First-principles data

When HfFeMg4 (F-43m) is calculated with HISS (remark: not the ground state), the maximum atom-resolved spin moment is 3.430 Bohr magnetons.

When YCuF6 (R-3m) is calculated with HSE06, the maximum atom-resolved spin moment is 1.211 Bohr magnetons.

When C12H20CoN2O12 (No. 12) (1.5 GPa) is calculated with HLE16, the maximum atom-resolved spin moment is 2.690 Bohr magnetons.

We ran LDA+U on KGdTe4 (P4/nbm) and found that its maximum atom-resolved spin moment is 7.106 Bohr magnetons.

When the zinc nickel oxide Zn2NiO3 (No. 164) is calculated with GGA-PBEsol, the maximum atom-resolved spin moment is 1.507 Bohr magnetons.

We ran rMS-RPBEl on FeWO4Cl (No. 59) (all spins aligned parallel) and found that its maximum atom-resolved spin moment is 4.050 Bohr magnetons.

When the calcium ruthenium bismuth oxide Ca2RuBiO6 (No. 225) is calculated with MVS, the maximum atom-resolved spin moment is 2.264 Bohr magnetons.

When layered LiCrO2 (R-3m) (spins alternating (11-20) planes) is calculated with PBEsol+U, the maximum atom-resolved spin moment is 2.932 Bohr magnetons. Experimentally, LiCrO2 (R-3m) has an ordered moment of 2.68 μB (for Cr, give or take 0.13).

When the barium indium vanadium fluoride BaInVF6 (No. 156) (all spins aligned parallel) is calculated with EV93, the maximum atom-resolved spin moment is 1.855 Bohr magnetons.

We ran B3PW91 on CaFeOTe (No. 11) (+2% equibiaxial strain in (001)) and found that its maximum atom-resolved spin moment is 3.497 Bohr magnetons.

When LiLu2OsO6 (P21/c) is calculated with HSE06, the maximum atom-resolved spin moment is 2.178 Bohr magnetons.

When Mn2RhSe4 (C2/m) (spins 120° spiral) is calculated with vdW-DF-cx, the maximum atom-resolved spin moment is 2.862 Bohr magnetons and the E − E(FM start) is 16.51 meV per Mn atom.

When bixbyite-type ferric oxide is calculated with HSE06, the maximum atom-resolved spin moment is 4.221 Bohr magnetons. Experiment gives it an ordered moment of 4.02 μB (for Fe, 10 K, neutron powder diffraction).

We ran mBJ on the cadmium manganese selenide CdMnSe2 (No. 8) (+0.8% equibiaxial strain in (001)) and found that its maximum atom-resolved spin moment is 4.250 Bohr magnetons.

When TmBi2O4Cl (No. 123) is calculated with LDA+U, the maximum atom-resolved spin moment is 1.946 Bohr magnetons.

When Ba3Ni2Ge4O14 (No. 5) is calculated with PBE+U, the maximum atom-resolved spin moment is 1.830 Bohr magnetons.